[DD-PBE0] YSc2GaN4 (Pmm2): calculated smallest direct gap = 3.804 eV
[DFT-HSE06] orthorhombic ordered FrMnBr0.5Cl2.5 (Amm2) (remark: not the ground state): mean distance from Br to its 2 nearest neighbours = 2.719 Å
[PET-OMat-S (machine-learned potential)] Mg3ZnO4 (P4/mmm): volume = 9.8 Å³/atom
[DFT-HSE06] monoclinic Ba2Li3Al (Cm): calculated band gap = 0.00 eV
[DFT-HSE06] tetragonal ordered Ta0.5Nb2.5Fe (I4/mmm): energy of formation = 0.08 eV/atom
[DFT-HSE06] tetragonal ordered CdSn0.5Si0.5P2 (I-4): calculated band gap = 1.97 eV
[DFT-PBEsol] cubic NbNiCuAl (F-43m): density of states within about 0.2 eV of the Fermi level = 0.582 states/eV per atom, mean Fermi velocity = 3.803 10⁵ m/s, shear modulus (Hill average) = 54.72 GPa, Young's modulus (Hill average) = 149.3 GPa, elastic constant C11 = 218.9 GPa, elastic constant C12 = 166.5 GPa
[DFT-r2SCAN] orthorhombic Y2Pt2Sn (Immm): density of states within about 0.2 eV of the Fermi level = 0.585 states/eV per atom, Drude plasma energy (mean over directions) = 4.091 eV, resistivity times mean free path, ρλ (mean over directions) = 16.57 10⁻¹⁶ Ω m²
[DFT-PBEsol] tetragonal TiPd2Cd (P4/mmm), constrained to the TiPd2In lattice: calculated band gap = 0.00 eV
[PET-MAD-S 1.6 (machine-learned potential)] tetragonal SrCaZn (P4/nmm): energy of formation = -0.12 eV/atom
[DFT-r2SCAN] triclinic BeZnPb2SbPAs2 (P1): density of states within about 0.4 eV of the Fermi level = 0.101 states/eV per atom, highest zone-centre vibration of the computed cell = 521.0 cm⁻¹, energy of mixing from BeZnPb2P2As2 and BeZnPb2Sb2As2 in the P1 structure = 12.54 meV/atom
[r2SCAN+SOC] rhombohedral Cs3K2AgSb2 (R-3m): hole mass (harmonic mean over directions) = 1.103 m_e
[DFT-PBEsol] tetragonal GaAl2N2As (I-4m2) (remark: without LO-TO splitting): top optical phonon = 584 cm-1
[PET-OMAD-S (machine-learned potential)] monoclinic ordered ZrTa0.5Nb0.5O4F (P2), under biaxial strain of +2.25% in the (001) plane, other dimensions fixed: energy relative to the unstrained cell = 14.82 meV/atom, mean in-plane stress, positive in tension = 7.492 GPa
[DFT-PBEsol] rhombohedral ordered Mg0.25Cd0.75S (R3m), biaxial ε∥ = -1.5%, (10-10) plane: energy relative to the unstrained cell = 2.729 meV/atom, mean in-plane stress, positive in tension = -1.205 GPa
[MACE-MPA-0 (machine-learned potential)] trigonal Cd3Mn3Se4Te2 (P3m1) (remark: not the ground state): lowest optical phonon at the zone centre (negative if imaginary) = 21.27 cm⁻¹
[DFT-PBEsol] LaAuAl (C2/m): energy of formation = -0.63 eV/atom
[r2SCAN+D3(BJ)] tetragonal ordered Cs1.5Rb0.5Te (P-4m2), biaxial ε∥ = +1.5%, (001) plane: energy relative to the unstrained cell = 1.435 meV/atom, mean in-plane stress, positive in tension = 0.269 GPa
[DFT-r2SCAN] trigonal MgScTa (P3m1) (remark: without LO-TO splitting): top optical phonon = 265 cm-1
[DFT-PBEsol] hexagonal GdCuO2 (P6_3/mmc), under biaxial strain of -3% in the (0001) plane, other dimensions fixed (remark: without LO-TO splitting): top optical phonon = 764 cm-1
[rMS-RPBEl] tetragonal TiCoAuGa (I-4m2), external pressure of 4 GPa: net moment = 0.29 μB/atom
[vdW-DF-C09] trigonal ScGaAlN3 (P3m1): calculated smallest direct gap = 2.071 eV
[DFT-HSE06] orthorhombic Sr3Ga4 (Immm): calculated band gap = 0.00 eV
[Stillinger-Weber (force field)] trigonal ZnS (P3m1), biaxial ε∥ = -0.5%, (10-10) plane: volume = 19.7 Å³/atom; vs observed: unstrained ZnS (8-layer polytype, P63mc): volume = 19.71 Å³/atom (diffraction)
[DFT (LDA)] tetragonal Y4Fe4B3C (I4mm): calculated band gap = 0.00 eV
[DFT-PBEsol] Cu2HgPbS4 (I-42m), at 4 GPa: density of states within about 0.2 eV of the Fermi level = 0.237 states/eV per atom
[optB88-vdW] orthorhombic MnFeB2 (Amm2): net moment = 0.88 μB/atom; vs observed: MnFeB2 (alloy, Pnma): saturation moment per atom = 0.6816 μB (magnetometry)
[DFT-r2SCAN] rhombohedral AuGeAs (R3m): volume = 24.2 Å³/atom
[DFT-PBEsol] monoclinic Sr4GeTeI2 (P2/m): shear modulus (Hill average) = 14.02 GPa, Young's modulus (Hill average) = 35.02 GPa, Poisson's ratio (Hill average) = 0.249, longitudinal speed of sound in a polycrystal = 3.050 km/s, transverse speed of sound in a polycrystal = 1.763 km/s, elastic Debye temperature = 174.8 K
[DFT-r2SCAN] monoclinic HfZr2S6 (C2/m): mean electronic relative permittivity = 8.897, long-wavelength refractive index (mean over directions) = 2.983
[r2SCAN+rVV10] orthorhombic Sc4As3Se (Cmmm), constrained to the Sc4As3S lattice: density of states within about 0.2 eV of the Fermi level = 0.225 states/eV per atom
[DFT (LDA)] trigonal TiHf2O6 (P-31m) (remark: without LO-TO splitting): top optical phonon = 758 cm-1